Simulation summary

BGO (Bi$_{4}$Ge$_{3}$O$_{12}$) by r2SCAN+D3 -> elastic constant C33 128 GPa, elastic constant C44 45.1 GPa, elastic constant C66 45.1 GPa [expt.: C44 43.6 GPa (single crystal, 298 K)]
cubic BeTe (space group F$\bar{4}$3m) by r2SCAN+rVV10 -> elastic constant C33 103 GPa, elastic constant C44 53.0 GPa, elastic constant C66 53.0 GPa
SnTi$_{2}$C MAX phase by PBE -> elastic constant C33 255 GPa, elastic constant C44 93.5 GPa, elastic constant C66 89.3 GPa
Ca4Al6WO16 (space group I-43m) by revPBE+D3 (remark: D3 may have made this false) -> elastic constant C33 104 GPa, elastic constant C44 50.5 GPa, elastic constant C66 50.5 GPa
α-MoSi2 (space group I4/mmm) by AM05 -> elastic constant C33 539 GPa, elastic constant C44 213 GPa, elastic constant C66 209 GPa [expt.: C33 514 GPa (C11b, single crystal, 0 K values), C44 204.2 GPa, C66 193.6 GPa]
cubic ZnTe (space group F$\bar{4}$3m) by RPBE -> elastic constant C33 57.0 GPa, elastic constant C44 27.7 GPa, elastic constant C66 27.7 GPa [expt.: C44 31.2 GPa (cubic)]
rhombohedral B$_{4}$C by HSEsol -> elastic constant C33 558 GPa, elastic constant C44 155 GPa, elastic constant C66 204 GPa
cubic RuO$_{2}$ (space group Pa$\bar{3}$) by r2SCAN+D4 -> elastic constant C33 454 GPa, elastic constant C44 178 GPa, elastic constant C66 178 GPa [expt.: C44 144 GPa (cubic Pa-3, Brillouin scattering)]